Calculated properties

[r2SCAN] WFeSn (F-43m), temperature: 300: r2SCAN-BTE phonon thermal conductivity at 300 K, maximised over all directions = 21.04 W/(m·K), κL (avg., isotopically pure, 300 K, r2SCAN-BTE) = 21.57 W/(m·K), 4ph scattering rate Γ_4ph normalised by the total rate for heat-carrying modes at 300 K (BTE with r2SCAN force constants) = 4.1 %, r2SCAN BTE mean free path Λ50 at 50% thermal conductivity accumulation at 300 K = 49.1 nm, a-axis lattice thermal conductivity at 300 K (r2SCAN, phonon BTE) = 21.04 W/(m·K), κph(300 K) parallel to b from the Peierls–Boltzmann equation at the r²SCAN level = 21.04 W/(m·K)
[r2SCAN] boron monoarsenide (BAs) (P4_2/mnm): mean atomic volume = 14.4 Å^3/atom [measured: BAs (F-43m): volume = 13.63 Å³/atom (diffraction)]